First-principles data

crystal & space group & system & method & remark & result & measured \\
\hline
monoclinic Cu5Ge & C2/m & neutral Cu vacancy defect (site 1 of 3), 36-atom cell & r²SCAN+D3(BJ)-ATM & - & DOS near EF (about ±0.4 eV) 0.298 states/eV per atom & - \\
orthorhombic SSeV2 & Pmc2_1 & - & MS-B86bl & doubtful: it includes the strain energy of another functional's geometry & E_form -0.66 eV/atom & - \\
Heusler AlNbRu2 & - & Ca at the Nb position, 1 in 8 & PBEsol & - & DOS near EF (about ±0.4 eV) 0.492 states/eV per atom & - \\
orthorhombic AlBInSb3 & Imm2 & - & HSE06 & doubtful & calculated electronic band gap 0.23 eV & - \\
Sc2MoO6 & P42/mnm & (001) surface, 13.9 Å film & HISS & - & calculated electronic band gap 3.71 eV & - \\
ScGe2 & C2/c & neutral Sc vacancy, 48-atom cell & r²SCAN & - & DOS near EF (about ±0.4 eV) 0.421 states/eV per atom & - \\
rhombohedral CGe4 & R-3m & Sb at the Ge position (site 3 of 4), 1 in 24 & HSE06 & - & DOS near EF (about ±0.4 eV) 0.135 states/eV per atom & - \\
orthorhombic S3SnZr & Pnma & - & CAM-B3LYP & - & calculated electronic band gap 4.52 eV & band gap 1.21 eV (powder, optical measurement) \\